According to r²SCAN, trigonal Ru4NiCu5 [P3m1, no. 156] has a V/N of 12.5 Å^3/atom.
At the PET-OMat-S (machine-learned potential) level, tetragonal MgGeP2 (magnesium germanium diphosphide) [P-4m2, no. 115] shows a V/N of 22.5 Å^3/atom.
In the lab, unstrained AgGaS2 (I-42d) shows a volume of 21.30 Å³/atom (diffraction). At the HSE06 level, trigonal AgGaS2 (silver gallium disulfide) [P3m1, no. 156] (+3% [11-20] uniaxial strain) shows a V/N of 19.2 Å^3/atom.
Measurements on TaTe2 (C2/m) at ambient pressure find a volume of 26.32 Å³/atom (diffraction). According to r²SCAN+D3(BJ), monoclinic tantalum(IV) telluride [C2/m, no. 12] (external pressure of 3 GPa) has a V/N of 24.9 Å^3/atom.